monoclinic C8H15NO6 (space group P21, monoclinic) by r²SCAN+SOC -> SOC-corrected r2SCAN band gap 5.05 eV
Na2[B(OH)4]Cl (space group P4/nmm) by r²SCAN+SOC -> SOC-corrected r2SCAN band gap 5.53 eV
NaCd2AlF8 (space group Cmmm) by r²SCAN+SOC -> SOC-corrected r2SCAN band gap 4.97 eV
beta-KSiH3 (space group Pnma) by r²SCAN+SOC -> SOC-corrected r2SCAN band gap 2.70 eV
monoclinic SrCa2MgBr8 (space group P2/m, monoclinic) by r²SCAN+SOC -> SOC-corrected r2SCAN band gap 4.68 eV
triclinic C22H42Si2 (space group P-1, triclinic) by r²SCAN+SOC -> SOC-corrected r2SCAN band gap 3.74 eV
orthorhombic Sr3GeBr2 (space group Immm, orthorhombic) by r²SCAN+SOC -> SOC-corrected r2SCAN band gap 0.20 eV
monoclinic C11H13Cl2N3O8 (space group P21, monoclinic) by r²SCAN+SOC -> SOC-corrected r2SCAN band gap 2.83 eV
γ-Cu3SbS3 by r²SCAN+SOC -> SOC-corrected r2SCAN band gap 1.17 eV [measured: Cu3SbS3 (phase not stated): band gap = 1.83 eV (approximate value)]
LiAgMgBr4 (space group Imma) by r²SCAN+SOC -> SOC-corrected r2SCAN band gap 3.37 eV
tetragonal CsK2OI (space group P4/mmm, tetragonal) by r²SCAN+SOC -> SOC-corrected r2SCAN band gap 0.94 eV
monoclinic Ca4SnSe5 (space group C2/m, monoclinic) by r²SCAN+SOC -> SOC-corrected r2SCAN band gap 2.08 eV [measured: Sn0.2Ca0.8Se (alloy, Fm-3m): band gap = 2.0 eV (film)]
monoclinic C4H6S3 (space group P21/c, monoclinic) by r²SCAN+SOC -> SOC-corrected r2SCAN band gap 2.57 eV
monoclinic ZnSbO2Cl (space group P21/m, monoclinic) by r²SCAN+SOC -> SOC-corrected r2SCAN band gap 3.17 eV
triclinic C15H14N4O4 (space group P-1, triclinic) by r²SCAN+SOC -> SOC-corrected r2SCAN band gap 1.85 eV
monoclinic CaMgTi2O6 (space group C2/c, monoclinic) by r²SCAN+SOC -> SOC-corrected r2SCAN band gap 4.53 eV
monoclinic RaLaBr5 (space group C2/c, monoclinic) by r²SCAN+SOC -> SOC-corrected r2SCAN band gap 3.45 eV
Zr3Ni4Sb2As2 (space group I-42m) by r²SCAN+SOC -> SOC-corrected r2SCAN band gap 0.59 eV
cubic ZnTa4Te4Se4 (space group F-43m, cubic) by r²SCAN+SOC -> SOC-corrected r2SCAN band gap 0.27 eV
monoclinic C20H14Te2 (space group C2/c, monoclinic) by r²SCAN+SOC -> SOC-corrected r2SCAN band gap 2.55 eV
Li8Sb2Te (space group Immm) by r²SCAN+SOC -> SOC-corrected r2SCAN band gap 1.18 eV
monoclinic Ba11Cd6Sb12 (space group C2/m, monoclinic) by r²SCAN+SOC -> SOC-corrected r2SCAN band gap 0.35 eV
monoclinic Tl3AgF6 (space group C2/m, monoclinic) by r²SCAN+SOC -> SOC-corrected r2SCAN band gap 2.19 eV
monoclinic RbAcSnS4 (space group P21/m, monoclinic) by r²SCAN+SOC -> SOC-corrected r2SCAN band gap 2.71 eV